Computed values

GeSi2N4 [Pm], -3% strain applied along the [001] axis | DFT-PBE | mean atomic volume: 11.1 Å³ per atom
RuNi2Ga [Fm-3m] | DFT-PBE | mean atomic volume: 12.6 Å³ per atom
Pb2MgS2Se [P-3m1], under biaxial strain of +1% in the (0001) plane | rev-vdW-DF2 | mean atomic volume: 25.3 Å³ per atom
Ag [Fm-3m] | BLYP | mean atomic volume: 19.4 Å³ per atom [observed: volume 17.06 Å³/atom (diffraction)]
Cd3SbAs [Cmme], at 3 GPa | DFT-PBEsol | mean atomic volume: 25.2 Å³ per atom
VMoN2 [P-6m2], -0.5% biaxial strain in the (0001) plane | DFT-r2SCAN | mean atomic volume: 9.3 Å³ per atom
ordered Cd0.25Zn0.75S0.875Se0.125 [Cm] | PBEsol+D3(BJ) | mean atomic volume: 20.7 Å³ per atom
Cu2InAlO4 [P-3m1], -1.5% uniaxial strain along [0001] | DFT-PBE | mean atomic volume: 12.2 Å³ per atom
WSi [Cmmm] | PET-OMat-S (machine-learned potential) | mean atomic volume: 14.6 Å³ per atom
CoAuSi4 [R-3m], -0.8% biaxial strain in the (10-10) plane | DFT-PBE | mean atomic volume: 15.2 Å³ per atom
beta-GaSe [P63/mmc] | PBE+D3(BJ) | mean atomic volume: 24.6 Å³ per atom [observed: volume 24.24 Å³/atom (diffraction)]
Cd3ZnSe4 [P-43m] | Stillinger-Weber (force field) | mean atomic volume: 26.4 Å³ per atom
wurtzite LiCl, pressure: 1 GPa | DFT-r2SCAN | mean atomic volume: 19.9 Å³ per atom [observed: LiCl (Fm-3m) at ambient pressure: volume 17.00 Å³/atom (diffraction)]
NiPt [P2] | MACE-MPA-0 (machine-learned potential) | mean atomic volume: 13.6 Å³ per atom
LiGaO2 [Pna21], -0.5% uniaxial strain along [010] | MACE-MPA-0+D3(BJ) (machine-learned potential) | mean atomic volume: 10.9 Å³ per atom [observed: unstrained LiGaO2 (Pna21): volume 10.75 Å³/atom (diffraction)]
Al2B4N5Sb [Amm2] | rev-vdW-DF2 | mean atomic volume: 12.6 Å³ per atom
Ti3PtSi4 [Pm] | PET-OMat-S (machine-learned potential) | mean atomic volume: 15.0 Å³ per atom
La2YAl3O9 [Cmmm], -1.6% biaxial strain in the (001) plane | MACE-MPA-0 (machine-learned potential) | mean atomic volume: 10.6 Å³ per atom
ordered ZrBr1.5Cl2.5 [P1], under biaxial strain of -2% in the (001) plane | DFT (LDA) | mean atomic volume: 26.5 Å³ per atom
Ga4SnO8 [C2/m], under biaxial strain of +3% in the (100) plane | MACE-MPA-0 (machine-learned potential) | mean atomic volume: 12.3 Å³ per atom
MnS [Fm-3m] | DFT-r2SCAN (remark: not the ground state) | mean atomic volume: 17.8 Å³ per atom [observed: volume 17.82 Å³/atom (diffraction)]
W3Mo4 [R3m], -0.75% strain applied along the [0001] axis | PET-OMAD-S (machine-learned potential) | mean atomic volume: 15.5 Å³ per atom
InBiSe [P3m1], under biaxial strain of +0.8% in the (0001) plane | PBE+D3(BJ) | mean atomic volume: 27.7 Å³ per atom
HfO2 [Pca21], +2% biaxial strain in the (001) plane | DFT-PBEsol | mean atomic volume: 11.2 Å³ per atom [observed: unstrained HfO2 (P21/c): volume 11.53 Å³/atom (diffraction)]